Simulation summary

| Crystal | Symmetry | Case | Theory | Remark | Result | lab value |
|---|---|---|---|---|---|---|
| LaAlTa2O8 | Imm2 | - | r2SCAN | - | calculated smallest direct gap 3.669 eV | - |
| YSeO3F | P21/m | +1.5% uniaxial strain along [100], other dimensions held | evGW0@PBEsol | - | calculated smallest direct gap 6.930 eV | - |
| Ga4AlInN4SbP | Cm | - | PET-OMat-S (machine-learned potential) | - | elastic Debye temperature 426.5 K | - |
| In₃AlP₃As | Amm2 | biaxially strained by +2.4% in the (010) plane | r2SCAN | - | longest distance from Al to its first shell of neighbours 2.539 Å; strain normal to the (010) plane -1.446 % | - |
| CsLiZnSe₂ | I4̄m2 | - | HSE06 | - | calculated band gap 3.0 eV | - |
| ZrGe₃Si₂N₈ | R3̄m | - | PET-OMat-S (machine-learned potential) | - | formation energy -0.4 eV/atom | - |
| TaWMoRu | F4̄3m | - | LDA | - | density of states within about 0.2 eV of the Fermi level 0.752 states/eV per atom; mean Fermi velocity 4.147 10⁵ m/s; shear modulus (Hill average) 122.2 GPa; Young's modulus (Hill average) 322.8 GPa; elastic constant C11 469.2 GPa; elastic constant C12 214.9 GPa | - |
| WAg2Cu | Pmmm | - | r2SCAN | - | density of states within about 0.2 eV of the Fermi level 0.526 states/eV per atom; mean Fermi velocity 4.538 10⁵ m/s; Drude plasma energy (mean over directions) 5.076 eV; resistivity times mean free path, ρλ (mean over directions) 12.27 10⁻¹⁶ Ω m² | - |
| Ta₂CrIr | P4/mmm | - | PBEsol+DMFT | - | largest lasting moment of a d shell in the paramagnet 0.043 μB; largest instantaneous moment of a d shell 1.735 μB; mass enhancement of the quasiparticles 1.030 | - |
| CuV₂O₆ | P1̄ | uniaxial [001] strain of +1%, laterally clamped | SCAN+rVV10 | - | magnetic moment 0.1 μB/atom | - |
| hexagonal ZnTiO₃ | - | - | BLYP | - | volume 11 Å³/atom | - |
| Fe₂Co₃Sn | P3̄m1 | same cell size and shape as Fe₂Co₃Ge | PBEsol | without LO-TO splitting | highest zone-center phonon 339 cm-1 | - |
| BaCaSe₂ | P6₃/mmc | - | r2SCAN | - | formation energy -2.3 eV/atom | - |
| Sn4TiS4Se6 | P3m1 | +2.25% biaxial strain in the (0001) plane, other dimensions held | rVV10 | - | lowest optical phonon at the zone centre (negative if imaginary) -87.36 cm⁻¹ | - |
| β-Ga2Se3 | Cc | -0.8% biaxial strain in the (001) plane | r²SCAN+rVV10 | - | volume 24 Å³/atom | unstrained Ga2Se3 (Cc): volume 24.56 Å³/atom (diffraction) |
| CaZnOS | P63mc | +1.5% uniaxial strain along [11-20] | r²SCAN+D3(BJ) | - | lowest optical phonon at the zone centre (negative if imaginary) 71.42 cm⁻¹; mean electronic relative permittivity 4.458; long-wavelength refractive index (mean over directions) 2.111 | - |
| CoGe₂N₂S₂ | C2/m | at p = 2 GPa | r²SCAN+rVV10 | - | lowest optical phonon at the zone centre (negative if imaginary) 146.0 cm⁻¹ | - |
| CsCl-type IrAl | - | - | vdW-DF2 | - | formation energy -0.9 eV/atom | formation enthalpy -185.5 kJ/mol, or -0.9613 eV/atom (powder, direct synthesis calorimetry) |
| zinc-blende AlP | - | - | r²SCAN+D3(BJ) | - | formation energy -0.7 eV/atom | formation enthalpy -39.8 kcal/mol (298 K) |
| MgHfAg₄ | Cmmm | - | r2SCAN | without LO-TO splitting | highest zone-center phonon 231 cm-1 | - |
| Te₃SeO₈ | Ama2 | - | r²SCAN+D4 | doubtful: the cell and its end members may not have kept one structure | energy of mixing from SeO2 and TeO2 in the P42/mbc structure -0.537 meV/atom | - |
| Zn₃Sc₂O₆ | R3m | - | r2SCAN | - | lowest optical phonon at the zone centre (negative if imaginary) 64.65 cm⁻¹; mean lattice thermal conductivity at 300 K 11.05 W/(m K); lattice thermal conductivity across the c axis at 300 K 13.20 W/(m K); mean lattice thermal conductivity at 300 K with a single isotope of each element 11.36 W/(m K) | - |
| Al₃InS₆ | Cm | biaxially strained by +2% in the (001) plane | PBEsol | - | lowest optical phonon at the zone centre (negative if imaginary) 60.44 cm⁻¹; mean electronic relative permittivity 4.486; long-wavelength refractive index (mean over directions) 2.118 | - |
| Ag₂NiAl₃ | P4/mmm | - | PBEsol | - | bulk modulus 126 GPa | - |
| Ba2Zn4Bi3P | C222 | -1.5% biaxial strain in the (001) plane | r2SCAN | - | lowest optical phonon at the zone centre (negative if imaginary) 45.38 cm⁻¹ | - |
| HgS | P42/mnm | - | PBEsol | - | formation energy -0.2 eV/atom | HgS (α (cinnabar), P3121): formation enthalpy -58.2 kJ/mol, or -0.302 eV/atom (298 K) |
| Ta₃ZrC₄ | P6̄m2 | - | PET-MAD-S 1.6 (machine-learned potential) | - | lowest optical phonon at the zone centre (negative if imaginary) 87.18 cm⁻¹ | - |
| Sr₃Ga₃Ge₂SbO₁₄ | P321 | +3% equibiaxial strain in (0001), other strain components zero | PBEsol | without LO-TO splitting | highest zone-center phonon 770 cm-1 | - |
| Mg₂NbIn | P4/mmm | - | PET-OMat-S (machine-learned potential) | - | volume 20 Å³/atom | - |
| Ca6SnO8 | Fm-3m | at 3 GPa | PET-OMat-S+D3(BJ) (machine-learned potential) | - | volume 14 Å³/atom | - |
| Au₂HgSiS₃Te | Cm | - | MACE-MPA-0 (machine-learned potential) | without LO-TO splitting | highest zone-center phonon 448 cm-1 | - |
| SnF₃ | Fm3̄m | - | r2SCAN | - | lattice constant a 8.702 Å; density 3.542 g/cm³; mean distance to the nearest neighbour 2.028 Å | a = 8.321 Å (γ, ordered ReO3 type, 497 K, neutron powder diffraction) |